First-principles data

LaCmBr6 (space group P-6, no. 174) was studied in DFT-PBEsol, where its density equals 6.134 g/cm³, its mean nearest-neighbour distance equals 3.014 angstrom, its unit cell dimension a equals 7.894 angstrom, its c-axis lattice parameter equals 4.340 angstrom and its average distance from Br to its 3 nearest neighbors equals 3.051 angstrom. Fe3Co4Cu intermetallic (space group P4/mmm, no. 123) was studied in MS-B86bl, where its magnetic moment equals 1.9 μB/atom. TaNi3Ga2 intermetallic (space group P4/mmm, no. 123) was studied in DFT-PBEsol, where its heat of formation equals -0.4 eV/atom. Within Hartree-Fock, As2Ba2CaCd2MgSb2 (space group Cm, no. 8) is found to have a computed bandgap energy of 5.6 eV. titanium cobalt rhodium silicide (TiCoRhSi) (space group Cmme, no. 67) (m/n superlattice, m = 1, n = 1) was studied in DFT (LDA), where its magnetic moment equals 0.0 μB/atom. Within MS0, GePSbZn (space group Cc, no. 9) (remark: doubtful: it includes the strain energy of another functional's geometry) is found to have a heat of formation of -0.1 eV/atom. Within MACE-MPA-0 (machine-learned potential), lutetium indium lead carbide (Lu6InPbC2) (space group P4/mmm, no. 123) (m/n superlattice, m = 1, n = 1) is found to have a B_0 of 87 GPa. Ir4Sb4ScTa2Y (space group Pm, no. 6) (m/n superlattice, m = 1, n = 1) was studied in HLE17 (remark: doubtful: the result may have an error that comes from the set-up or the analysis), where its hole effective mass (harmonic mean over directions) equals 0.499 m_e. magnesium zinc mercury arsenide (Mg4ZnHgAs4) (space group P3m1, no. 156) (m/n superlattice, m = 1, n = 1) was studied in DFT-HSE06, where its heat of formation equals -0.5 eV/atom. AsLaPdRhSb (space group P4/nmm, no. 129) was studied in MS2 (remark: doubtful: it includes the strain energy of another functional's geometry), where its heat of formation equals -1.1 eV/atom. Within DFT-r2SCAN, Ca2LiCdGa6 intermetallic (space group P-4m2, no. 115) (m/n superlattice, m = 1, n = 1) is found to have a density of 5.102 g/cm³, a mean nearest-neighbour distance of 2.682 angstrom, a unit cell dimension a of 4.250 angstrom, a c-axis lattice parameter of 11.13 angstrom, an average distance from Li to its 4 nearest neighbors of 2.584 angstrom and an average distance from Cd to its 4 nearest neighbors of 2.685 angstrom. Within BLYP, hexagonal O3Y2 (space group P-3m1, no. 164) is found to have a polycrystalline shear modulus in the Voigt-Reuss-Hill approximation of 38.83 GPa, a Hill Young's modulus E_H of 105.9 GPa, an elastic stiffness coefficient c11 of 229.3 GPa, an elastic stiffness coefficient c12 of 124.9 GPa, an elastic stiffness coefficient c13 of 85.16 GPa and an elastic stiffness coefficient c33 of 158.9 GPa. When O3Y2 (Ia-3) is measured, the shear modulus is 66.3 GPa (single crystal, 295 K, Brillouin spectroscopy) and the Young's modulus is 173 GPa.